DFT results

Crystal	Symmetry	Case	Method	Remark	Result	experiment
Pb₄Cd₂TeSSe₄	C2	under biaxial strain of +0.8% in the (100) plane	DFT-PBEsol	-	volume 27.0 Å³/atom	-
LuSc2InN4	P2/m	-	DFT-PBEsol	-	mean electron effective mass 0.23 m_e	-
Ti₂Ag₃	I4/mmm	at 10 gigapascals	DFT-PBEsol	-	net magnetic moment 0.23 μB/atom	-
CoPtAgCu	Pmm2	in the CoNiAgCu lattice	HSE12s	-	density of states within about 0.2 eV of the Fermi level 0.320 states/eV per atom; spin polarisation near the Fermi level -29.05 %; largest spin moment on one atom 2.720 μB	-
Nb₅Mo	P-3m1	-	DFT-PBEsol	without LO-TO splitting	highest zone-center phonon frequency 235 cm-1	-
Lu₂Si₂S₇	C2/m	-	DFT (r2SCAN)	-	bulk modulus 66 GPa	-
Ca₂PbO₄ (dicalcium lead tetraoxide)	I4/mmm	-	MGGAC	-	calculated band gap 2.55 eV	Ca2PbO4 (orthorhombic, Pbam): band gap 2.94 eV (powder)
ZrV₂S₄	Cm	-	MACE-MPA-0 (machine-learned potential)	-	formation energy -1.16 eV/atom	-
Sc₄N₂Te₃	Pnma	+3% [100] uniaxial strain	DFT (r2SCAN)	-	energy relative to the unstrained cell 5.314 meV/atom; uniaxial stress, positive in tension 2.459 GPa	-
Y3Pd3CdIn2	Amm2	-	PET-OMat-S (machine-learned potential)	-	volume 22.1 Å³/atom	-
BeCd₅S₂Te₄	P3m1	-	PET-OMat-S (machine-learned potential)	-	elastic constant C44 10.55 GPa; Poisson's ratio (Hill average) 0.355; longitudinal speed of sound in a polycrystal 3.358 km/s; transverse speed of sound in a polycrystal 1.593 km/s; elastic Debye temperature 170.7 K	-
LaLuGeN₂O₂	P3m1	-	B3PW91	-	calculated band gap 2.87 eV	-
Cd5Hg2STe6	Cm	+2.4% biaxial strain in the (001) plane	DFT (r2SCAN)	-	calculated smallest direct gap 0.510 eV	-
CaCo₂Si₂	I4/mmm	-	DFT-PBEsol	-	elastic constant C33 188.7 GPa; elastic constant C44 92.38 GPa; Poisson's ratio (Hill average) 0.217; longitudinal speed of sound in a polycrystal 6.994 km/s; transverse speed of sound in a polycrystal 4.204 km/s; elastic Debye temperature 567.7 K	-
CrB-type YGe	-	-	DFT-PBEsol	-	density of states within about 0.2 eV of the Fermi level 0.488 states/eV per atom; mean Fermi velocity 4.775 10⁵ m/s; shear modulus (Hill average) 59.09 GPa; Young's modulus (Hill average) 144.6 GPa; Poisson's ratio (Hill average) 0.223; longitudinal speed of sound in a polycrystal 5.219 km/s	-
Cr4ZrSe8	P-3m1	-	DFT (r2SCAN)	-	net magnetic moment 0.89 μB/atom	-